Simulation summary

| crystal | symmetry | functional | remark | formation energy from the elements [eV atom⁻¹] | measured |
|---|---|---|---|---|---|
| W2STe3 | Pm | r2SCAN+D3(BJ) | - | -0.26 | - |
| L12 Ni₃Al | - | MACE-MPA-0 (machine-learned potential) | - | -0.43 | formation enthalpy = -162 kJ/mol (solution calorimetry) |
| NbCuTe₂ | P2₁/m, No. 11 | MACE-MPA-0 (machine-learned potential) | - | -0.34 | - |
| WO3 | Pbcn | r2SCAN+rVV10 | doubtful: it includes the strain energy of another functional's geometry | -2.33 | WO3 (P21/c): formation enthalpy = -842.9 kJ/mol, or -2.184 eV/atom |
| Ba4Pd8As4BiSb3 | Amm2 | PET-OMat-S (machine-learned potential) | - | -0.75 | - |
| CaFe2C2 | Fddd | PET-OMat-S (machine-learned potential) | - | -0.17 | - |
| CuZnBi | F-43m, No. 216 | DFT (r2SCAN) | - | 0.12 | - |
| Fe₂PtNi | R-3m, No. 166 | DFT-PBEsol | - | 0.02 | - |
| Ba₂PtAuAl₄ | Amm2, No. 38 | DFT (r2SCAN) | - | -0.72 | - |
| Ti2SnS6 | P-31m | DFT (LDA) | - | -1.11 | - |
| Rh4Pt | I4/m | hybrid DFT (HSE06) | doubtful: it includes the strain energy of another functional's geometry | -0.01 | - |
| SrTiIr | P4/nmm, No. 129 | DFT (LDA) | doubtful: it includes the strain energy of another functional's geometry | -0.48 | - |
| InAl₄AsSb₃P | Cm, No. 8 | hybrid DFT (HSE06) | - | -0.36 | - |
| Hf₂MoPtSi₂ | Pmc2₁, No. 26 | r2SCAN+SOC | - | -0.85 | - |
| MoSiC2 | P-4m2 | rSCAN | doubtful: it includes the strain energy of another functional's geometry | 0.37 | - |
| Ca3La4 | I4/mmm | DFT (r2SCAN) | - | 0.02 | - |